| crystal | symmetry | measured | theory | calculated E_g^dir [eV] |
|---|---|---|---|---|
| BiInS3 | P21/m | BiInS3 (Pnma): band gap 1.3 eV (film, 500 nm, optical absorption) | PBEsol | 1.521 |
| AgBSnO4 | I-4 | - | GW (G0W0 from PBEsol) | 2.942 |
| ScSi2NbO8 | I-4m2 | - | LDA | 3.314 |
| Rb2NaGaI4 | P2/m | - | B3LYP | 4.391 |